Simulation summary

TaNb3As2P2 (Cm)
functional: PET-MAD-S 1.6 (machine-learned potential)
average volume per atom: 16.7 A^3/atom

BaMgPt2Si (I-4m2, no. 119)
functional: PBEsol
average volume per atom: 20.5 A^3/atom

Mg3Al (Fmmm, no. 69)
functional: LDA
average volume per atom: 20.5 A^3/atom

In5As4Sb (R3m, no. 160), at 0.5 GPa
functional: r²SCAN+D4+SOC
average volume per atom: 29.2 A^3/atom

MgCd2Zn2O5 (R3m), +1% biaxial strain in the (10-10) plane
functional: SevenNet-0+D3(BJ) (machine-learned potential)
average volume per atom: 13.9 A^3/atom

IrSbTe (Pca2_1, no. 29)
functional: PET-MAD-S 1.6 (machine-learned potential)
average volume per atom: 22.5 A^3/atom

RbBrF2 (R-3m, no. 166), -1.5% biaxial strain in the (0001) plane
functional: r²SCAN
average volume per atom: 26.8 A^3/atom

NaAgCdPbO4 (I-4, no. 82)
functional: HSEsol
average volume per atom: 16.3 A^3/atom

SrRhGa (P4/nmm, no. 129), -0.75% biaxial strain in the (001) plane
functional: HSE06
average volume per atom: 24.2 A^3/atom

BaCaBeN2 (Cmcm, no. 63)
functional: PET-OMAD-S (machine-learned potential)
average volume per atom: 17.3 A^3/atom

Pt2Ge2TeS (P2_1, no. 4), at 20 GPa
functional: PET-OMAD-S (machine-learned potential)
average volume per atom: 16.7 A^3/atom

Pt4Cd (R-3m, no. 166)
functional: HSE06
average volume per atom: 15.8 A^3/atom

IrAl5 (Pmmm, no. 47), +0.8% biaxial strain in the (010) plane
functional: PET-OMAD-S (machine-learned potential)
average volume per atom: 15.0 A^3/atom

CaRhNiSi2 (I-4m2), +2.4% uniaxial strain along [110]
functional: HSEsol
average volume per atom: 15.5 A^3/atom

caesium lead bromide (R-3c, no. 167)
functional: PET-MAD-S 1.6 (machine-learned potential)
average volume per atom: 40.9 A^3/atom
experiment: CsPbBr3 (Pnma): volume = 39.83 Å³/atom (diffraction)

KGaGe (P6_3/mmc, no. 194)
functional: r²SCAN
average volume per atom: 27.9 A^3/atom

t-elemental selenium
functional: HSE06+D3(BJ)
average volume per atom: 25.2 A^3/atom
experiment: volume = 27.26 Å³/atom (diffraction)

TiIrRhIn (I-4m2, no. 119), -1% biaxial strain in the (001) plane
functional: LDA
average volume per atom: 14.9 A^3/atom

CsAlTe2 (C2/c, no. 15)
functional: LDA
average volume per atom: 37.8 A^3/atom

V2GaC MAX phase
functional: r²SCAN
average volume per atom: 11.8 A^3/atom

L21 ZrAu2In
functional: HSE06
average volume per atom: 19.3 A^3/atom
experiment: volume = 19.05 Å³/atom (diffraction)

V2AlC MAX phase (P63/mmc), -0.5% biaxial strain in the (10-10) plane
functional: optPBE-vdW
average volume per atom: 12.0 A^3/atom

GaAlN2 (Pmc2_1, no. 26)
functional: HSE06
average volume per atom: 10.9 A^3/atom

ScMgAu2 (P4/mmm, no. 123)
functional: r²SCAN+SOC
average volume per atom: 18.4 A^3/atom